At the r2SCAN level, NbMoCN (space group P3m1) shows a direction-averaged ρλ of 21.40 10⁻¹⁶ Ω m², a resistivity–mean free path product in the basal plane of 20.93 10⁻¹⁶ Ω m², a bulk resistivity × MFP, c direction of 22.42 10⁻¹⁶ Ω m², a Poisson's ratio νH in the Hill approximation of 0.249, a longitudinal wave velocity of the polycrystalline aggregate of 8.443 km s⁻¹ and a polycrystalline shear wave velocity of 4.878 km s⁻¹.
At the LDA level, hcp Hf (space group P63/mmc) (at 3 GPa) shows a mean density of states in a window of roughly ±0.2 eV centred on EF of 0.799 states/eV per atom and a mean Fermi velocity ⟨vF⟩ of 3.404 10⁵ m/s.
At the GW (G0W0 from PBE) level, zinc-blende indium phosphide (space group F-43m, no. 216) (at p = 6 GPa) shows a calculated direct band gap of 1.681 eV. As measured, InP (sphalerite, F-43m) at ambient pressure has a band gap of 1.3 eV.
According to PBEsol, ScGaN2 (space group P3m1) has an elastic stiffness coefficient c33 of 192.7 GPa, an elastic stiffness coefficient c44 of 54.53 GPa, a Poisson's ratio νH in the Hill approximation of 0.335, a longitudinal wave velocity of the polycrystalline aggregate of 7.110 km s⁻¹, a polycrystalline shear wave velocity of 3.541 km s⁻¹ and a θD from elastic constants of 506.3 K.
At the LDA level, B2NP (space group P-4m2) (remark: without LO-TO splitting) shows a highest-frequency Γ mode without LO–TO splitting of 938 cm^-1.
According to GFN1-xTB (tight binding), 2H-silicon carbide (space group P6₃mc, no. 186) has an effective mass of electrons of 0.55 mₑ. As measured, SiC (phase not stated) has an electron mass of 0.6 m_e.
At the r2SCAN level, CuRh (space group P4/mmm, no. 123) shows a mean density of states in a window of roughly ±0.4 eV centred on EF of 1.390 states/eV per atom.
According to r2SCAN, AlCRuW (space group P-6m2, no. 187) has an E_f of 0.0 eV per atom.
According to LDA, AlB2-type magnesium diboride (at p = 5 GPa) has a volume of 9 Å³ per atom. Measurements on MgB2 (P6/mmm) at ambient pressure find a volume of 9.68 Å³/atom (diffraction).
At the PET-MAD-S 1.6 (machine-learned potential) level, gold(I) sulfide (Au₂S) (space group Pn-3m, no. 224) shows a volume of 25 Å³ per atom. Experiment gives it a volume of 21.09 Å³/atom (diffraction).
According to PBEsol, HgS₃Zn₂ (space group I-4m2, no. 119) has an E_f of -0.6 eV per atom.
At the PET-OMat-S (machine-learned potential) level, HfTa2C3 (space group P-3m1) shows a bulk modulus B0 of 281 GPa.
At the PBE level, MoW₂ (space group P-3m1, no. 164) shows a mean density of states in a window of roughly ±0.2 eV centred on EF of 0.502 states/eV per atom and a mean Fermi velocity ⟨vF⟩ of 7.730 10⁵ m/s.
According to PBEsol, NaSbTe₂ (space group R-3m, no. 166) (lattice fixed to that of AgSbTe₂) has a calculated direct band gap of 0.720 eV. As measured, unstrained NaSbTe2 (alloy, Fm-3m) has a band gap of 0.47 eV.
At the PET-OMAD-S (machine-learned potential) level, bcc tungsten (-3% biaxial strain in (001), no Poisson relaxation) shows an E(ε) − E(0) of 63.05 meV per atom and a mean in-plane stress σ∥ (positive = tensile) of -23.07 GPa.
At the PBEsol level, Al₆WZr (space group P4/mmm, no. 123) shows a calculated density of 5.704 g/cm^3, a mean nearest-neighbor separation of 2.723 Å, a length of lattice vector a of 3.851 Å, a cell length c of 8.578 Å and an average nearest-neighbor distance at the 12-coordinate Zr site of 2.861 Å.